compound  space group  theory  result  expt.
Pd14PtCu  Amm2  DFT-r2SCAN  atomic volume 14.8 A^3/atom  -
Sc5Pd2Pt  I4/mcm, tetragonal  DFT-r2SCAN  total spin moment (SOC included) 0.54 μB per formula unit  -
CaGa2As2  P2/m, monoclinic  DFT-r2SCAN  effective mass of electrons 0.23 m₀  -
C10H10Br6N2O2U  P-1  r2SCAN+rVV10  N–H nearest-neighbor distance 1.02 Å; H–C nearest-neighbor distance 1.08 Å; dNN(C–C) 1.38 Å; U–O nearest-neighbor distance 1.78 Å; C–Br nearest-neighbor distance 1.88 Å; H–Br nearest-neighbor distance 2.66 Å  -
Na2Ca3PuS6  C2/m, monoclinic  DFT-r2SCAN  average QTAIM atomic volume of Na 9.1 Å3; average QTAIM atomic volume of Ca 13.3 Å3; average QTAIM atomic volume of Pu 19.0 Å3; average QTAIM atomic volume of S 32.8 Å3  -
Li2BaHfCl8  C2/m  r2SCAN+rVV10  atomic volume 26.3 A^3/atom  -
Ti2MoIr  Fm-3m, cubic  DFT-r2SCAN  wavelength of the dip in reflectivity 460 nm; reflectance at the dip 57 %  -
C15H18Cl2O3  P-1  r2SCAN+rVV10  energy spacing of the two uppermost valence bands 0.00 eV  -
NiCu3  R-3m, rhombohedral  r2SCAN with spin–orbit coupling  orbital magnetic moment of nickel with spins along c 0.042 μ_B; orbital moment of Ni for a-axis magnetisation 0.033 μ_B  -
ordered Ta0.5Nb0.5P  Imm2, orthorhombic  DFT-r2SCAN  DOS at the Fermi level 0.045 per eV per atom  -
CuCd2Cl6  C2/m, monoclinic  r2SCAN+rVV10  mh* along b 0.74 m₀; mh* along a 3.0 m₀  -
Ba2Hf3O8  C2/m, monoclinic  DFT-r2SCAN  modulus of hydrostatic compression 109 GPa  -
TiPdIn  P63/mmc, hexagonal  DFT-r2SCAN  magnetic moment 0.00 μB per atom  -
Sc2Au2Zn3  C2/m, monoclinic  DFT-r2SCAN  shear modulus of elasticity 42.1 GPa; elastic modulus 112 GPa; lateral contraction ratio ν 0.33; crystal density 9.19 g cm⁻³; modulus of hydrostatic compression 107 GPa; universal anisotropy factor AU 0.47  -
AgBiSe2  R-3m, rhombohedral  r2SCAN+rVV10  atomic volume 31.6 A^3/atom  AgBiSe2 (P-3m1): volume 24.80 Å³/atom (diffraction)
InUBr6  C2/m, monoclinic  r2SCAN+rVV10  U–Br nearest-neighbor distance 2.68 Å; In–Br nearest-neighbor distance 3.10 Å  -
ICl5  Pm, monoclinic  r2SCAN+rVV10  dNN(Cl–Cl) 2.00 Å; I–Cl nearest-neighbor distance 2.45 Å  -
BaHfRuO6  P312, trigonal  DFT-r2SCAN  logarithmic volume derivative of the magnetic moment 0.11; modulus of hydrostatic compression 78.7 GPa  -
Nd3Si2S8I  C2/c  DFT-r2SCAN  electron mass 3° off the [10−1] direction 1.6 m₀; electron effective mass along b 1.7 m₀; electron mass 18° off the [101] direction 1.9 m₀  -
C4H6Cl2N2OV  P-1  r2SCAN+rVV10  stiffness matrix element C45 8.0 GPa; stiffness matrix element C46 -3.5 GPa; stiffness matrix element C56 -2.1 GPa  -
KTl2NpBr8  C2/m  r2SCAN+rVV10 shifted to the HSE06 gap  n(0) 2.12; electronic dielectric constant 4.49; n(589 nm) 2.12; optical birefringence (λ → ∞) 0.133; optical anisotropy Δn (589 nm) 0.138; lowest photon energy with direct absorption coefficient α_dir ≥ 1 μm⁻¹ 1.29 eV  -
C16H16Au2Cl4CuN10  C2/m  r2SCAN+rVV10  average QTAIM atomic volume of Cu 9.3 Å3; average QTAIM atomic volume of Au 19.9 Å3; average QTAIM atomic volume of C 10.4 Å3; average QTAIM atomic volume of N 19.4 Å3; average QTAIM atomic volume of H 6.3 Å3; average QTAIM atomic volume of Cl 32.2 Å3  -
C13H19NO6  P21, monoclinic  r2SCAN+rVV10  H–O nearest-neighbor distance 0.99 Å; C–H nearest-neighbor distance 1.08 Å; C–O nearest-neighbor distance 1.21 Å; C–N nearest-neighbor distance 1.33 Å  -
Pt3Ge4  C2/m, monoclinic  DFT-r2SCAN  atomic volume 17.6 A^3/atom  -